Calculated properties

SrV3Sb4 [Fmmm] / DFT-PBEsol / atomic volume: 20.9 A^3/atom
MnTiN₂ [P2/c, #13] / DFT (r2SCAN) / atomic volume: 10.0 A^3/atom
Mg₃MnO₄ [R-3m, #166] / DFT (r2SCAN) / atomic volume: 9.7 A^3/atom
GeMo₂N₄ [Pc, #7] / DFT (r2SCAN) / atomic volume: 11.3 A^3/atom
Ca₃NbO₅ [P2₁/c, #14] / hybrid DFT (HSE06) / atomic volume: 13.1 A^3/atom
Mg₂ZnSeS₂ [Cmc2₁, #36] / DFT (r2SCAN) / atomic volume: 22.8 A^3/atom
Pd2Si [P-62m] / DFT (r2SCAN) / atomic volume: 14.1 A^3/atom [expt.: volume = 13.94 Å³/atom (diffraction)]
Zr(CO3)2 [Fdd2] / r²SCAN+rVV10 / atomic volume: 11.5 A^3/atom
MgIr₂Zn₅ [I4mm, #107] / DFT (r2SCAN) / atomic volume: 13.9 A^3/atom
BiScO₂ [R-3m, #166] / r²SCAN+rVV10 / atomic volume: 15.8 A^3/atom
Ti₃Nb₂Mn₅ [R3m, #160] / DFT (r2SCAN) / atomic volume: 15.2 A^3/atom
Ca4SiO2 [Cmmm] / DFT (r2SCAN) / atomic volume: 21.4 A^3/atom
BaMgSbF [P4/nmm] / DFT (r2SCAN) / atomic volume: 26.1 A^3/atom
NiAs-type MgTe [P63/mmc] / r²SCAN+rVV10 / atomic volume: 26.0 A^3/atom [expt.: MgTe (P63mc): volume = 33.00 Å³/atom (diffraction)]
Fe₅Co₃Ni₂ [R-3m, #166] / DFT (r2SCAN) / atomic volume: 11.4 A^3/atom
MnFe₃PtB₄ [P4₂mc, #105] / DFT (r2SCAN) / atomic volume: 9.1 A^3/atom
MnV₄O₅ [C2/m, #12] / r²SCAN+U / atomic volume: 10.2 A^3/atom
Ca₃Sb [I4/mmm, #139] / DFT (r2SCAN) / atomic volume: 35.2 A^3/atom
Lu₃GaC [Pm-3m, #221] / DFT (r2SCAN) / atomic volume: 20.6 A^3/atom
indium vanadate [P2₁/m, #11], NM calculation / DFT (r2SCAN) / atomic volume: 10.4 A^3/atom [expt.: InVO4 (Cmcm): volume = 13.53 Å³/atom (diffraction)]
V6Si2AsSe6 [P1] / DFT (r2SCAN) / atomic volume: 19.2 A^3/atom
La₆NbNi [Pmmn, #59] / DFT (r2SCAN) / atomic volume: 32.5 A^3/atom
CrSnF₇ [P-1, #2] / r²SCAN+U+rVV10 / atomic volume: 11.7 A^3/atom
Ag11Mg11Fe3AlO3F39 [P1] / DFT (r2SCAN) / atomic volume: 12.0 A^3/atom
Cu₄ZnS₃ [C2, #5] / r²SCANh / atomic volume: 16.0 A^3/atom
CdInSnMoO₆ [R3, #146] / r²SCAN+U / atomic volume: 12.5 A^3/atom
Ca3Ag4Si3 [Immm] / DFT (r2SCAN) / atomic volume: 21.3 A^3/atom
cubic ruthenium ditelluride / DFT (r2SCAN) / atomic volume: 22.3 A^3/atom [expt.: volume = 21.75 Å³/atom (diffraction)]
Sc29Ta8Ag38Al5 [P4/mmm] / DFT (r2SCAN) / atomic volume: 18.9 A^3/atom
Al2WO6 [P-31m] / r²SCAN+U / atomic volume: 9.3 A^3/atom
BaHg₃Sc₂Os₂O₁₂ [Pn-3, #201] / r²SCAN+rVV10 / atomic volume: 12.4 A^3/atom
Cu3ZrO5 [P-1] / DFT (r2SCAN) / atomic volume: 11.3 A^3/atom